ScVO4 (Cmcm, #63) by DFT-PBEsol (remark: without LO-TO splitting) -> highest zone-center phonon 936 cm-1 [experiment: ScVO4 (I41/a): highest zone-centre phonon 826.1 cm⁻¹ (powder, Raman)]
BaNiPF (P4/nmm, #129), -0.8% equibiaxial strain in (001) by BEEF-vdW -> volume 19 Å³/atom
AgBi3O6 (P2/m, #10) by DFT (LDA) (remark: without LO-TO splitting) -> highest zone-center phonon 589 cm-1
NaPCO (R-3, #148) by HLE17 (remark: doubtful) -> hole mass (harmonic mean over directions) 2.789 m_e
CaAgSeCl (R-3m, #166) by r2SCAN+D3(BJ) -> formation energy -1.7 eV/atom
WRu3O8 (Immm) by DFT-PBEsol (remark: without LO-TO splitting) -> highest zone-center phonon 774 cm-1
TaCo2B4 (Immm, #71) by DFT-r2SCAN -> density 9.722 g/cm³, mean distance to the nearest neighbour 1.929 Å, lattice constant a 3.027 Å, lattice constant b 3.119 Å, lattice constant c 12.37 Å, mean distance from the Ta site to its 12 nearest neighbours 2.392 Å
NaFeI4 (I-4, #82) by MACE-MPA-0 (machine-learned potential) (remark: not the ground state; doubtful: it relaxed to a cell whose proportions differ from the given one's by over 8%) -> bulk modulus 5 GPa
BaCrF6 (R-3m, #166), +0.5% equibiaxial strain in (0001) by r2SCAN+rVV10 -> magnetic moment 0.2 μB/atom
LiHg2GaTe4 (I-42m, #121) by DFT-HSE06 -> calculated smallest direct gap 1.213 eV, hole mass (harmonic mean over directions) 0.218 m_e
Sr3ZnO4 (I-42m, #121) by DFT-PBEsol (remark: without LO-TO splitting) -> highest zone-center phonon 496 cm-1
ordered BCl1.5I1.5 (Pm, #6) by DFT (LDA) -> bulk modulus 9 GPa
Sr4IrAu (P4/mmm, #123) by HISS -> calculated band gap 0.0 eV
MgZn4Se2Te3 (R3m, #160), [1-100] axis strained uniaxially by +2% by DFT-PBEsol -> lowest optical phonon at the zone centre (negative if imaginary) 25.89 cm⁻¹
CuNi3In4 (Im-3m, #229) by HSE12 -> volume 15 Å³/atom
Nb5RuCN5 (P3m1, #156) by PET-OMat-S (machine-learned potential) (remark: without LO-TO splitting) -> highest zone-center phonon 665 cm-1
Ca2AlGaSb2O10 (C2, #5) by DFT (LDA) -> electron effective mass 0.38 m_e
Al2Se3 (R-3m, #166) by DFT (LDA) -> volume 21 Å³/atom [experiment: Al2Se3 (Cc): volume 24.63 Å³/atom (diffraction)]
BaCdIn3 (I-4m2, #119), [100] axis strained uniaxially by -1% by HISS -> density of states within about 0.2 eV of the Fermi level 0.240 states/eV per atom, energy relative to the unstrained cell 0.628 meV/atom, uniaxial stress, positive in tension -0.703 GPa
Cd2HgSe3 (Cc, #9) by MACE-MPA-0 (machine-learned potential) -> volume 31 Å³/atom
CoPt4Ni (P4/mmm, #123), [100] axis strained uniaxially by +1.5% by MACE-MPA-0 (machine-learned potential) -> volume 14 Å³/atom
LaPdGe2Si (I4mm), +2% biaxial strain in the (100) plane, other dimensions held by DFT-HSE06 (remark: doubtful) -> energy relative to the unstrained cell 10.99 meV/atom
In2AlGaSe6 (P1), at 8 GPa by DFT-HSE06 -> calculated smallest direct gap 2.014 eV
Al6PAs5 (P-4m2), at 4 GPa by GW (G₀W₀@r2SCAN) -> calculated smallest direct gap 2.174 eV
Li4RaSb2 (R-3m), +1% biaxial strain in the (0001) plane, other dimensions held by DFT-r2SCAN -> lowest optical phonon at the zone centre (negative if imaginary) 59.29 cm⁻¹
Au3Ag (P-6m2, #187) by PET-MAD-S 1.6 (machine-learned potential) -> formation energy 0.0 eV/atom
BaMgPH (P63mc, #186) by DFT-PBEsol -> calculated band gap 1.2 eV
Zr3Pd5AuAl3 (Imm2) by AM05 (remark: doubtful: it includes the strain energy of another functional's geometry) -> energy of mixing from ZrAu2Al and ZrPd2Al in the Fm-3m structure -0.438 meV/atom
V2NSb (P63/mmc, #194) by PBEsol+DMFT -> largest lasting moment of a d shell in the paramagnet 0.337 μB, largest instantaneous moment of a d shell 1.834 μB, mass enhancement of the quasiparticles 1.383
VWGe (P-62m, #189) by PET-OMAD-S (machine-learned potential) (remark: without LO-TO splitting) -> highest zone-center phonon 317 cm-1
Y2ZnTiO6 (R-3, #148) by DFT (LDA) -> hole mass (harmonic mean over directions) 0.997 m_e
Sr6SnO8 (Fm-3m) by MACE-MPA-0 (machine-learned potential) -> formation energy -2.7 eV/atom